According to MACE-MPA-0 (machine-learned potential), LiZrPdTl (P-43m) has a longitudinal sound speed in the polycrystalline material of 3.542 km/s, a polycrystalline transverse sound velocity of 1.784 km/s and a θD^el of 227.4 K. According to DFT (PBEsol), CoMn (Cmmm, No. 65) (remark: not the ground state; doubtful) has a longitudinal sound speed in the polycrystalline material of 6.367 km/s, a polycrystalline transverse sound velocity of 3.912 km/s and a θD^el of 588.4 K. At the r2SCAN meta-GGA level, Co2Pd3RuSi3 (Amm2, No. 38) shows a longitudinal sound speed in the polycrystalline material of 5.658 km/s, a polycrystalline transverse sound velocity of 2.833 km/s and a θD^el of 400.4 K. According to DFT (PBEsol), Ni3Pd3Pt2 (Pmmm, No. 47) has a longitudinal sound speed in the polycrystalline material of 4.953 km/s, a polycrystalline transverse sound velocity of 2.473 km/s and a θD^el of 349.3 K. According to DFT (PBEsol), VTiO4 (Pmn2_1, No. 31) (at the lattice parameters of VWO4) has a longitudinal sound speed in the polycrystalline material of 6.678 km/s, a polycrystalline transverse sound velocity of 3.845 km/s and a θD^el of 568.8 K. According to DFT (PBEsol), SnFeRuZr (P-43m, No. 215) has a longitudinal sound speed in the polycrystalline material of 5.886 km/s, a polycrystalline transverse sound velocity of 3.269 km/s and a θD^el of 434.5 K. According to SevenNet-0 (machine-learned potential), SnMgLi2 (F-43m, No. 216) has a longitudinal sound speed in the polycrystalline material of 3.484 km/s, a polycrystalline transverse sound velocity of 1.362 km/s and a θD^el of 169.9 K. According to DFT (PBEsol), ordered Zn0.25Hg0.75Te (P-43m, No. 215) has a longitudinal sound speed in the polycrystalline material of 2.950 km/s, a polycrystalline transverse sound velocity of 1.449 km/s and a θD^el of 151.5 K. According to PET-MAD-S 1.6 (machine-learned potential), CuPo (F-43m, No. 216) has a longitudinal sound speed in the polycrystalline material of 3.006 km/s, a polycrystalline transverse sound velocity of 1.128 km/s and a θD^el of 126.3 K. At the MACE-MPA-0 (machine-learned potential) level, InIr7 (Fm-3m, No. 225) (at the lattice parameters of Pt7In) shows a longitudinal sound speed in the polycrystalline material of 4.397 km/s, a polycrystalline transverse sound velocity of 2.522 km/s and a θD^el of 330.4 K. According to MACE-MPA-0 (machine-learned potential), AlRe4W (F-43m, No. 216) has a longitudinal sound speed in the polycrystalline material of 5.139 km/s, a polycrystalline transverse sound velocity of 2.234 km/s and a θD^el of 300.4 K. According to EAM (force field), Ni2Ti (Fd-3m, No. 227) has a longitudinal sound speed in the polycrystalline material of 5.726 km/s, a polycrystalline transverse sound velocity of 3.072 km/s and a θD^el of 436.0 K. At the DFT (PBEsol) level, CoMnGe (I4mm, No. 107) shows a longitudinal sound speed in the polycrystalline material of 5.357 km/s, a polycrystalline transverse sound velocity of 2.649 km/s and a θD^el of 390.9 K. At the r2SCAN meta-GGA level, Ni2CoTi (P4/mmm, No. 123) shows a longitudinal sound speed in the polycrystalline material of 6.591 km/s, a polycrystalline transverse sound velocity of 3.709 km/s and a θD^el of 546.0 K. At the DFT (PBEsol) level, TiPt (P2_13, No. 198) (at the lattice parameters of PtAl) shows a longitudinal sound speed in the polycrystalline material of 4.564 km/s, a polycrystalline transverse sound velocity of 0.608 km/s and a θD^el of 85.12 K. According to r2SCAN meta-GGA, C11b niobium disilicide has a longitudinal sound speed in the polycrystalline material of 8.066 km/s, a polycrystalline transverse sound velocity of 5.002 km/s and a θD^el of 670.9 K. Measurements on NbSi2 (P6222) find a Debye temperature of 688 K (from elastic constants, resonant ultrasound). At the DFT (PBEsol) level, HfTi2CrN4 (Cmmm, No. 65) shows a longitudinal sound speed in the polycrystalline material of 8.046 km/s, a polycrystalline transverse sound velocity of 4.736 km/s and a θD^el of 736.3 K. According to DFT (PBEsol), Co2Cr2VNb3 (Cmcm, No. 63) has a longitudinal sound speed in the polycrystalline material of 5.978 km/s, a polycrystalline transverse sound velocity of 2.637 km/s and a θD^el of 372.7 K. At the EAM (force field) level, TaMo15 (Pm-3m) shows a longitudinal sound speed in the polycrystalline material of 6.262 km/s, a polycrystalline transverse sound velocity of 3.350 km/s and a θD^el of 444.6 K. According to SevenNet-0 (machine-learned potential), Sc4PbBaO8 (F-43m, No. 216) has a longitudinal sound speed in the polycrystalline material of 5.322 km/s, a polycrystalline transverse sound velocity of 2.050 km/s and a θD^el of 279.8 K. At the PET-MAD-S 1.6 (machine-learned potential) level, AuRuSc2 (Fm-3m, No. 225) shows a longitudinal sound speed in the polycrystalline material of 4.471 km/s, a polycrystalline transverse sound velocity of 2.015 km/s and a θD^el of 260.6 K. According to PET-OMAD-S (machine-learned potential), In4HfSc (F-43m, No. 216) has a longitudinal sound speed in the polycrystalline material of 3.963 km/s, a polycrystalline transverse sound velocity of 2.145 km/s and a θD^el of 254.3 K. At the PET-MAD-S 1.6 (machine-learned potential) level, cubic nickel diphosphide (Pa-3, No. 205) shows a longitudinal sound speed in the polycrystalline material of 7.335 km/s, a polycrystalline transverse sound velocity of 4.157 km/s and a θD^el of 578.2 K. According to PET-OMat-S (machine-learned potential), Hg4P6N12O (I-43m) has a longitudinal sound speed in the polycrystalline material of 6.027 km/s, a polycrystalline transverse sound velocity of 3.124 km/s and a θD^el of 439.7 K. At the DFT-LDA level, RhMnTiGe (F-43m, No. 216) shows a longitudinal sound speed in the polycrystalline material of 6.535 km/s, a polycrystalline transverse sound velocity of 3.475 km/s and a θD^el of 497.0 K. At the CHGNet 0.3.0 (machine-learned potential) level, B1 indium nitride shows a longitudinal sound speed in the polycrystalline material of 4.230 km/s, a polycrystalline transverse sound velocity of 2.063 km/s and a θD^el of 291.9 K. When InN (P63mc) is measured, the Debye temperature is 660 K (298 K). At the r2SCAN meta-GGA level, Ir3FeV2 (Cmmm, No. 65) (remark: doubtful) shows a longitudinal sound speed in the polycrystalline material of 5.485 km/s, a polycrystalline transverse sound velocity of 3.088 km/s and a θD^el of 429.5 K. At the SevenNet-l3i5 (machine-learned potential) level, Zn3CoBa (Pm-3m, No. 221) shows a longitudinal sound speed in the polycrystalline material of 3.891 km/s, a polycrystalline transverse sound velocity of 2.036 km/s and a θD^el of 242.8 K. According to r2SCAN meta-GGA, FePt (R-3m, No. 166) has a longitudinal sound speed in the polycrystalline material of 4.704 km/s, a polycrystalline transverse sound velocity of 2.376 km/s and a θD^el of 329.1 K. Experiment gives FePt (L1_0, P4/mmm) a Debye temperature of 340 K (correlated Debye model). According to DFT (PBEsol), Pb2Co (C2/m, No. 12) has a longitudinal sound speed in the polycrystalline material of 2.797 km/s, a polycrystalline transverse sound velocity of 1.377 km/s and a θD^el of 165.7 K. At the PET-OMat-S (machine-learned potential) level, Na2LiFeH6 (Fm-3m) shows a longitudinal sound speed in the polycrystalline material of 6.030 km/s, a polycrystalline transverse sound velocity of 3.573 km/s and a θD^el of 562.2 K. According to PET-OMat-S (machine-learned potential), NiNb7 (Im-3m, No. 229) has a longitudinal sound speed in the polycrystalline material of 5.101 km/s, a polycrystalline transverse sound velocity of 1.980 km/s and a θD^el of 257.9 K.